We ran r2SCANh on TaSc12Bi11O48 [C2] and found that its volume is 12.4 Å³ per atom.

When CaHf2N3 [Pnma] is calculated with r2SCAN meta-GGA, the volume is 12.3 Å³ per atom.

When In7Pd3 [Im-3m] is calculated with r2SCAN meta-GGA, the volume is 21.4 Å³ per atom.

We ran r2SCAN+U on ZrHf7Cr8F48 [I4/mmm] and found that its volume is 17.3 Å³ per atom.

When ordered ZnTe0.2S0.8 [I-4m2] is calculated with r2SCAN+rVV10, the volume is 20.9 Å³ per atom.

When Li4As2O7 [P-1] is calculated with HSE06 hybrid DFT, the volume is 11.7 Å³ per atom.

When RuTi7Ca32N32 [P1] is calculated with r2SCANh, the volume is 15.6 Å³ per atom.

We ran r2SCAN+D4 on ScAsTe [P4/nmm] and found that its volume is 22.0 Å³ per atom.

We ran r2SCAN meta-GGA on Y2Zr2N3 [C2/m] and found that its volume is 15.5 Å³ per atom.

When HgMg7Ag16Ge8O32 [I-4] is calculated with r2SCAN meta-GGA, the volume is 13.9 Å³ per atom.

When Sc4C2S [Cmcm] is calculated with r2SCAN+rVV10, the volume is 15.4 Å³ per atom.

When orthorhombic V2Mn3O8 is calculated with r2SCAN meta-GGA, the volume is 11.6 Å³ per atom. When it is measured, the volume is 11.96 Å³/atom (153 K, diffraction).